Calculated properties

In2GaAlO6 (P-6m2), +2% biaxial strain in the (11-20) plane by DFT (PBEsol) (remark: without LO-TO splitting) -> highest zone-center phonon frequency 674 cm-1
InBCO, 2D form by DFT (LDA) (remark: without LO-TO splitting) -> highest zone-center phonon frequency 856 cm-1
SnGeO4 (F-43m) by rigid-ion Morse (force field) (remark: without LO-TO splitting) -> highest zone-center phonon frequency 1013 cm-1
TiW2VSi4 (Pmm2) by PET-MAD-S 1.6 (machine-learned potential) (remark: doubtful: it relaxed to a cell whose proportions differ from the given one's by over 8%; without LO-TO splitting) -> highest zone-center phonon frequency 460 cm-1
Pb2TlTaO6 (Fm-3m) by SevenNet-l3i5 (machine-learned potential) (remark: without LO-TO splitting) -> highest zone-center phonon frequency 802 cm-1
NaSbS3 (R3c) by SevenNet-0+D3(BJ) (machine-learned potential) (remark: without LO-TO splitting) -> highest zone-center phonon frequency 304 cm-1
AgBiAsI (R3m) by DFT (LDA) (remark: without LO-TO splitting) -> highest zone-center phonon frequency 181 cm-1
WSe2, 2D form by DFT (PBEsol) (remark: without LO-TO splitting) -> highest zone-center phonon frequency 309 cm-1
Bi2ScFeO6 (R3) by PET-OMat-S (machine-learned potential) (remark: without LO-TO splitting) -> highest zone-center phonon frequency 633 cm-1
α-SnO (P4/nmm), (001) biaxial strain, ε = -1.5% by PBE+D3(BJ) (remark: without LO-TO splitting) -> highest zone-center phonon frequency 478 cm-1
CsRbSnBr6 (F-43m) by DFT (PBE) (remark: without LO-TO splitting) -> highest zone-center phonon frequency 196 cm-1
Ca2ZrTiO6 (P4/mmm) by DFT (PBE) (remark: without LO-TO splitting) -> highest zone-center phonon frequency 792 cm-1
WMoS4 (P-6m2), +2% biaxial strain in the (0001) plane by GFN1-xTB (tight binding) (remark: doubtful: it relaxed to a cell whose proportions differ from the given one's by over 8%; without LO-TO splitting) -> highest zone-center phonon frequency 431 cm-1
Sc2GaN3 (Immm) by DFT (PBEsol) (remark: without LO-TO splitting) -> highest zone-center phonon frequency 596 cm-1
ordered Mg0.5Zn0.5O (P3m1), (0001) biaxial strain, ε = +1% by rigid-ion Morse (force field) (remark: without LO-TO splitting) -> highest zone-center phonon frequency 630 cm-1
wurtzite ZnO (P6_3mc) by rigid-ion Morse (force field) (remark: without LO-TO splitting) -> highest zone-center phonon frequency 658 cm-1; vs measured: highest zone-centre phonon = 551.7 cm⁻¹ (single crystal, 10 K, inelastic neutron scattering)
YMn3Hf3Ge6 (P6mm) by PET-OMat-S (machine-learned potential) (remark: without LO-TO splitting) -> highest zone-center phonon frequency 289 cm-1
ordered Sn0.5Si0.5O2 (Cmmm) by WC (remark: without LO-TO splitting) -> highest zone-center phonon frequency 820 cm-1
Na2InScO4 (P-3m1) by MACE-MPA-0 (machine-learned potential) (remark: without LO-TO splitting) -> highest zone-center phonon frequency 584 cm-1
AuCd (Pm-3m), with the lattice vectors of AuZn by DFT (PBEsol) (remark: without LO-TO splitting) -> highest zone-center phonon frequency 198 cm-1
ordered Hf0.5Ti0.5O2 (Pmmn) by DFT (PBEsol) (remark: without LO-TO splitting) -> highest zone-center phonon frequency 738 cm-1
rhombohedral Sb (R-3m), -1.5% (0001) biaxial strain, out-of-plane dimension fixed by DFT (PBE) (remark: without LO-TO splitting) -> highest zone-center phonon frequency 151 cm-1; vs measured: Sb (R-3m): highest zone-centre phonon = 150 cm⁻¹ (at room temperature, by Raman spectroscopy, on crystalline antimony of 99.999% purity)
InAlPAs (P3m1), (0001) biaxial strain, ε = -0.5% by DFT (PBEsol) (remark: without LO-TO splitting) -> highest zone-center phonon frequency 409 cm-1
CoCl2, 2D form, +3.6% equibiaxial in-plane strain by RPBE (remark: without LO-TO splitting) -> highest zone-center phonon frequency 217 cm-1